First-principles data

compound, space group, case, method, remark, result, measured
Bi3Sb2Se, C2/m, -, DFT-PBEsol, -, bulk elastic modulus 59 GPa, -
Ba2Mn2CoNiP4, C222, -, PBEsol+DMFT, -, largest paramagnetic-state d-shell local moment at long times 0.459 Bohr magnetons; highest instantaneous on-site magnetic moment of the d electrons 2.029 Bohr magnetons; effective mass enhancement 1.377, -
CdHg3S2Te2, R3m, "neutral Cd vacancy, 32-atom cell, from the pure elements", PET-OMat-S (machine-learned potential), -, E_f 1.75 eV, -
CuTiZr, -, "thin film exposing the (110) face, ~9 Å thick, outermost Cu replaced by Au", DFT-PBEsol, -, electronic DOS in a window of about ±0.2 eV centered on the Fermi energy 1.065 states/eV per atom; spin polarization near the Fermi level 2.10 %; largest on-site spin moment 0.665 Bohr magnetons, -
HfZrSSe3, Cm, "sheet, 1 layer", PET-OMat-S+D3(BJ) (machine-learned potential), -, energy of cleavage 0.42 J/m2, -
MgZr2N, R3m, "(11-20) surface, 6.5 Å film", r2SCAN+rVV10, -, electronic DOS in a window of about ±0.2 eV centered on the Fermi energy 0.817 states/eV per atom, -
Pt₄Ti₃ZrSi₄, "Pm, monoclinic", -, DFT-r2SCAN, -, unit-cell edge length a 6.432 Å; length of lattice vector b 3.823 Å; c-axis length 7.402 Å, -
Al₂Ti(010) surface, "Pmmn, orthorhombic", 5.6 Å thick layer, DFT-r2SCAN, -, E_vac − E_F 3.99 eV, -
chalcopyrite MgGeP₂, -, "rhodium atom occupying a germanium lattice site, 1/8 substitution", mBJ, -, total spin magnetic moment of the cell 1 Bohr magnetons; largest on-site spin moment 0.342 Bohr magnetons, -
TaMgSrBaO₆, "F4̄3m, cubic", "neutral oxygen monovacancy, 40-atom supercell, elemental reference states", DFT-HSE06, doubtful: it includes the strain energy of another functional's geometry, E_f -1.82 eV, -
InBr3, C2/m, "sheet, 2 layers", PBEsol+D3(BJ), -, calculated E_g^dir 2.876 eV, -
Al₃CuPd₄(110) surface, "P4/mmm, tetragonal", 4.3 Å thick layer, DFT-HSE06, -, calculated energy band gap 0.00 eV, -
Ga6Se5S, -, sheet, DFT-r2SCAN, -, unit-cell edge length a 3.741 Å; length of lattice vector b 19.42 Å; thickness between the outermost atoms 4.796 Å, -
AlGa₂Ca₅, "Fmmm, orthorhombic", "neutral helium in an interstitial position, supercell size: 32 atoms", DFT-PBEsol, -, electronic DOS in a window of about ±0.4 eV centered on the Fermi energy 0.826 states/eV per atom, -
Zn₃Hg₃S₄Te₂, "Cm, monoclinic", -, DFT-r2SCAN, -, CBM effective mass 0.07 mₑ, -
Al₄Co₃Mn(110) surface, "P4/mmm, tetragonal", 8.0 Å thick layer, WC, -, net magnetization 0.31 Bohr magnetons per atom, -
Ta3Mo, Imma, "(001) surface, 9.2 Å film", DFT-HSE06, -, E_vac − E_F 5.01 eV, -
Cs2Rb2HgBi2, R-3m, "(11-20) surface, 6.4 Å film", DFT (LDA), doubtful: it includes the strain energy of another functional's geometry, E_surf 0.19 J/m2, -
Sm2SbO2, I4/mmm, -, DFT-PBEsol, -, net magnetization 2.04 Bohr magnetons per atom, -
TiBaO₃, "P2₁/m, monoclinic", -, PET-OMat-S (machine-learned potential), -, average volume per atom 20.0 A^3/atom, TiBaO3 (R3m): volume = 12.84 Å³/atom (diffraction)
Bi₂Pd₄Ca(100) surface, "P4₂/mnm, tetragonal", 8.0 Å thick layer, DFT-HSE06, doubtful: it includes the strain energy of another functional's geometry, E_surf 0.79 J/m2, -
TlYSeTe, "R3m, rhombohedral", "zirconium atom occupying an yttrium lattice site, 1/7 substitution", HISS, -, calculated HOMO-LUMO energy gap ΔE_HL 1.000 eV; total spin magnetic moment of the cell 1 Bohr magnetons; largest on-site spin moment 0.632 Bohr magnetons, -
AlNb₄C₂P, "P6̄m2, hexagonal", -, SevenNet-0 (machine-learned potential), without LO-TO splitting, highest Γ-point phonon frequency 552 1/cm, -
Pd₅VAs, "P4/mmm, tetragonal", "phosphorus atom occupying an arsenic lattice site, 1/4 substitution", PBEsol+DMFT, -, largest paramagnetic-state d-shell local moment at long times 2.348 Bohr magnetons; highest instantaneous on-site magnetic moment of the d electrons 2.748 Bohr magnetons, -